Calculated properties

Crystal & Space group & System & Functional & Remark & Calculated minimum direct energy gap [eV] & measured \\
\hline
GeSb2Te4 & - & sheet & HSE06@PBE & - & 0.903 & - \\
SbSI & Pnma & +0.75% uniaxial strain along [001] & PBE+D3(BJ) & - & 1.661 & unstrained SbSI (paraelectric, Pnma): smallest direct gap = 1.88 eV (along c, 298 K, E parallel to c, absorption edge) \\
Sn$_2$CdPbS$_4$ & C2/m & - & GLLB-SC & - & 1.274 & - \\
SnSe & - & nanosheet & HSE & - & 1.192 & - \\
R-Nb2O5 & C2/m & -2% biaxial strain in the (001) plane & DFT-LDA & - & 2.856 & unstrained Nb2O5 (orthorhombic T-phase, Pbam): band gap = 3.42 eV (powder, UV-vis spectroscopy) \\
ZrHfO$_4$ & P$\bar{4}$m2 & - & GW (G₀W₀@PBE) & - & 5.993 & - \\
Zr$_2$N$_2$O & Cc & on the lattice of Ti2N2O & HSE & - & 3.351 & - \\
GeBiSbS$_4$ & - & nanosheet & GGA-PBEsol & doubtful: the gap is so narrow that the bands may be crossed or inverted & 0.408 & - \\
AlInP$_2$ & P$\bar{4}$m2 & -1% biaxial strain in the (001) plane & HSE06@PBE & - & 2.191 & In0.5Al0.5P (zincblende random alloy, F-43m): smallest direct gap = 2.6 eV (film, low-temperature optical absorption) \\
Cd$_4$P$_6$ICl & C2 & -0.8% biaxial strain in the (010) plane & DFT-LDA & - & 1.507 & - \\
6H-SiC & P63mc & - & HSE03 & - & 3.937 & SiC (3C, F-43m): smallest direct gap = 6.0 eV (298 K) \\
paraelectric SnPS$_3$ & - & +0.75% biaxial strain in the (001) plane & PBE0@PBE & - & 3.318 & - \\